As measured, ZnTe (F-43m) has a volume of 28.22 Å³/atom (diffraction). With bond-order (force field), we obtain for ZnTe an atomic volume of 27.4 Å3/atom.
As measured, unstrained ZnSiO3 (C2/c) has a volume of 11.05 Å³/atom (diffraction). With MACE-MPA-0 (machine-learned potential), we obtain for ZnSiO<sub>3</sub> (R32) (-1% biaxial strain parallel to (0001)) an atomic volume of 9.0 Å3/atom.
Experimentally, SnPbO3 (Fd-3m) has a volume of 15.39 Å³/atom (diffraction). Calculations on SnPbO<sub>3</sub> (Amm2) with MACE-MPA-0 (machine-learned potential) yield an atomic volume of 14.3 Å3/atom.
Measurements on InS (Pnnm) find a volume of 23.29 Å³/atom (diffraction). With DFT-LDA, we obtain for orthorhombic InS an atomic volume of 22.4 Å3/atom.
Calculations on AlCu<sub>3</sub>Ag<sub>4</sub> (Pmm2) (+2% biaxial strain parallel to (100)) with DFT-LDA yield an atomic volume of 14.5 Å3/atom.
Calculations on InYPb<sub>2</sub>Te<sub>5</sub> (P2<sub>1</sub>) with PET-OMAD-S (machine-learned potential) yield an atomic volume of 32.6 Å3/atom.
Calculations on SrC2N2Se2 (C2/c) (-1.2% uniaxial strain along [001]) with PET-MAD-S 1.6 (machine-learned potential) yield an atomic volume of 20.6 Å3/atom.
With PET-MAD-S 1.6 (machine-learned potential), we obtain for BiSbSe<sub>4</sub> (P-6m2) an atomic volume of 26.8 Å3/atom.